DFT results

We ran r2SCAN+U on ilmenite-type ZnMnO<sub>3</sub> and found that its enthalpy of formation is -1.82 eV atom⁻¹.
When the (001) surface of La2Si2O7 in P21/m is calculated with r²SCAN, the surface energy is 0.83 J m-2.
We ran r²SCAN on lithium copper zirconium nitride (Li<sub>13</sub>CuZr<sub>7</sub>N<sub>14</sub>) in P3, no. 143 and found that its mean atomic volume is 10.1 Å^3/atom.
When the (1 1 1) facet of lead manganese oxide (Pb<sub>2</sub>Mn<sub>2</sub>O<sub>7</sub>) in Fd-3m, no. 227 is calculated with r²SCAN, the surface energy is 0.68 J m-2.
When LiMg<sub>30</sub>IrV<sub>16</sub>O<sub>72</sub> in P3, no. 143 is calculated with r²SCAN, the crystal density is 4.05 g/cc and the cohesive energy of the solid is 5.55 eV atom⁻¹.
When 4H-SrMnO3 in P63/mmc is calculated with r²SCAN, the max. atomic moment is 2.39 μB, the μ<sub>0M</sub> is 0.00 T and the energy of the lowest non-ferromagnetic order relative to the ferromagnetic state is -104 meV per magnetic atom. Measurements on SrMnO3 (cubic perovskite, Pm-3m) find an ordered moment of 2.6 μB (for Mn).
When the (11-20) facet of rhombohedral GeTe is calculated with r²SCAN, the surface energy is 0.34 J m-2.
When the (0 1 0) facet of aluminum iridium oxide (AlIr<sub>2</sub>O<sub>6</sub>) in Cmmm, no. 65 (slab: large) is calculated with r²SCAN, the ΔE_OH* (r2SCAN) is 1.15 eV, the ΔE_OOH* (r2SCAN) is 3.86 eV and the E<sub>ads</sub>(OH) − E<sub>ads</sub>(OOH) (r2SCAN) is -2.71 eV.
We ran HSE on CdSb<sub>2</sub>O<sub>6</sub> in P-31m, no. 162 and found that its theoretical VBM–CBM gap is 3.56 eV. In the lab, it shows a band gap of 3.48 eV (powder, diffuse reflectance).
We ran r2SCAN+rVV10 on the (0 1 0) facet of MgCdSi<sub>2</sub>P<sub>4</sub> in Pc, no. 7 and found that its surface energy is 0.87 J m-2.
We ran B3LYP on CuBS2 in I-42d and found that its theoretical direct band gap is 3.40 eV, its crystal density is 3.89 g/cc and its formation energy with respect to competing phases is 63 meV atom⁻¹. In experiments on CuBS2 (I-42d), the band gap is 3.61 eV (powder, UV-Vis diffuse reflectance).
We ran the study of adsorption in HSE06+D4 (starting from r2SCAN's structures) on the (0 0 1) facet of V<sub>6</sub>Rh<sub>27</sub>Cd<sub>17</sub>Zn<sub>12</sub>Ge in Fmm2, no. 42 (remark: on one of two sides that nearly tie) and found that its E<sub>ads</sub> of CO (HSE06+D4) is -0.28 eV and its E<sub>ads</sub>(H) − E<sub>ads</sub>(CO) (HSE06+D4) is 0.11 eV.
We ran r2SCAN+rVV10 on cesium barium telluride (Cs<sub>2</sub>Ba<sub>2</sub>Te<sub>3</sub>) in I2<sub>1</sub>3, no. 199 and found that its bulk modulus B is 24 GPa.
We ran r²SCAN on lithium calcium ruthenium silicide (Li<sub>2</sub>CaRuSi) in P4/nmm, no. 129 and found that its mean atomic volume is 21.2 Å^3/atom.
We ran r²SCAN on Sr16Ti16O47S in Fmm2 and found that its mean atomic volume is 12.2 Å^3/atom.
We ran r2SCAN+rVV10 on the (1 0 -1) facet of In<sub>4</sub>Te<sub>3</sub>Se in P2/c, no. 13 and found that its workfunction is 4.43 eV.